Calculations on tetragonal NiRh2O4 with r2SCAN yield a V/N of 10.8 Å³ per atom.
Calculations on SnVO4 [Cmmm] with r2SCAN+U yield a V/N of 10.9 Å³ per atom.
Calculations on the sodium tin selenide Na2SnSe3 [Cc] with r2SCAN+rVV10 yield a V/N of 30.0 Å³ per atom.
With HSE06+D3, we obtain for Tl2SnCl6 [Fm-3m] a V/N of 28.8 Å³ per atom. In the lab, Tl2SnCl6 (Fm-3m) shows a volume of 27.53 Å³/atom (diffraction).
With r2SCAN, we obtain for the Th-Rh-Sn compound ThRhSn [P-62m] a V/N of 22.6 Å³ per atom.
With r2SCANh, we obtain for the strontium magnesium mercury sulfide SrMg8Hg3S12 [P1] a V/N of 24.2 Å³ per atom.
With r2SCAN+rVV10, we obtain for the sodium silver chloride NaAgCl4 [P2_1/c] a V/N of 24.1 Å³ per atom.
With PBEsol, we obtain for hexagonal YSi2 a V/N of 18.6 Å³ per atom. Experiment gives it a volume of 17.53 Å³/atom (diffraction).
Calculations on BaAg7Au8F32 [I422] with PBE0 yield a V/N of 16.1 Å³ per atom.
Calculations on the barium phosphide Ba4P3 [Pbam] with r2SCAN+rVV10 yield a V/N of 33.5 Å³ per atom.
Calculations on the Pr-Rh-Cd compound PrRhCd2 [Cmcm] with r2SCAN yield a V/N of 22.3 Å³ per atom.
With r2SCAN, we obtain for Sc5SbTe5 [Cm] a V/N of 27.9 Å³ per atom.
Calculations on the scandium titanium nitride ScTiN2 [R-3m] with r2SCAN+rVV10 yield a V/N of 10.2 Å³ per atom.
Calculations on orthorhombic NdFeO3 with r2SCANh yield a V/N of 11.8 Å³ per atom. As measured, it has a volume of 11.82 Å³/atom (293 K, diffraction).
Calculations on the Hf-Ti-Sn compound HfTi6Sn4 [P6_3/mmc] with r2SCAN yield a V/N of 19.6 Å³ per atom.
Calculations on the thorium osmium antimonide Th2OsSb [P2_1/m] with r2SCAN+rVV10 yield a V/N of 27.0 Å³ per atom.
Calculations on the calcium bismuth antimonide Ca3Bi2Sb [P6_3/mcm] with r2SCAN+rVV10 yield a V/N of 33.5 Å³ per atom.
With r2SCAN, we obtain for Mg8GaSb7F40 [P1] a V/N of 13.5 Å³ per atom.
With r2SCAN+rVV10, we obtain for the scandium selenide Sc5Se8 [C2/m] a V/N of 24.5 Å³ per atom.
Calculations on Ta4GaSi [P4/mcc] with r2SCAN yield a V/N of 16.4 Å³ per atom.
Calculations on the Mn-Rh compound Mn2Rh [Cmcm] with r2SCAN+rVV10 yield a V/N of 13.7 Å³ per atom.
Calculations on La2CuInW4O16 [P1] with HSE06 yield a V/N of 14.4 Å³ per atom.
Calculations on the zinc vanadium oxide ZnV3O8 [Iba2] with r2SCAN yield a V/N of 12.3 Å³ per atom. Experimentally, it has a volume of 12.44 Å³/atom (diffraction).
With r2SCAN+D4, we obtain for Bi7Ge8SbTe20 [P3m1] a V/N of 31.4 Å³ per atom.